Crystal & Space group & Case & Functional & Remark & Result & measured \\
\hline
Pb2CdTe3 & Immm & neutral tellurium-on-lead antisite, 30-atom supercell, elemental reference states & PBEsol & - & defect formation energy 1.46 eV & - \\
scheelite lutetium orthovanadate & - & iridium-on-vanadium substitution, 1 of 4 replaced & HSE06 & - & calculated maximum bandgap in the neighbourhood of the Fermi energy 1.845 eV; calculated electronic gap between occupied and empty levels 1.845 eV; net spin magnetic moment per cell 2 Bohr magnetons; maximum site-projected spin moment 1.158 Bohr magnetons & undoped LuVO4 (I41/amd): band gap 3.79 eV (normal-incidence reflectance maximum) \\
LiNbO3-type MgTiO3 & R3c & Cr substituting for Ti, 1 in 8 & HSE06 & doubtful: differences from other cells or methods may come from unequal k-meshes, smearings or other settings & maximum site-projected spin moment 1.753 Bohr magnetons & - \\
triclinic copper tungstate & - & calcium-on-tungsten substitution, 1 of 4 replaced & HSE06 & not the ground state & substitutional energy 7.40 eV & - \\
Zr2Pt3NiSi4 & P-4m2 & neutral Ni vacancy, 40-atom cell, from the pure elements & MACE-MPA-0 (machine-learned potential) & - & defect formation energy 1.65 eV & - \\
La3CoAl3Sn2(10-10) & P-62m & 12.8 Å slab & r²SCAN & - & D(E) averaged from about 0.2 eV below to about 0.2 eV above EF 0.600 states/eV per atom & - \\
Nb6PtAg & Pm-3 & lithium-on-silver substitution, 1 of 4 replaced & r²SCAN+rVV10 & - & substitutional energy 0.58 eV & - \\
CaY8(110) & I4/mmm & 7.5 Å slab & BEEF-vdW & doubtful: it includes the strain energy of another functional's geometry & E_surf 1.11 J/m² & - \\
Ti3NbGe8 & C222 & zirconium-on-titanium substitution (site 2 of 2), 1 of 6 replaced & PBEsol & - & substitutional energy -0.25 eV & - \\
MgFeAlO4 & Imma & - & GW (G₀W₀@r²SCAN) & - & calculated maximum bandgap in the neighbourhood of the Fermi energy 4.813 eV; calculated electronic gap between occupied and empty levels 4.813 eV & - \\
YScAg4 & Cmmm & neutral scandium-on-silver antisite (next to 5 Ag, 3 Sc and 2 Y), calculated in a cell of 36 atoms & PBEsol & - & D(E) averaged from about 0.4 eV below to about 0.4 eV above EF 0.548 states/eV per atom & - \\
Hf3Zr3ZnBi2 & P31m & - & HSE06 & - & D(E) averaged from about 0.4 eV below to about 0.4 eV above EF 0.438 states/eV per atom & - \\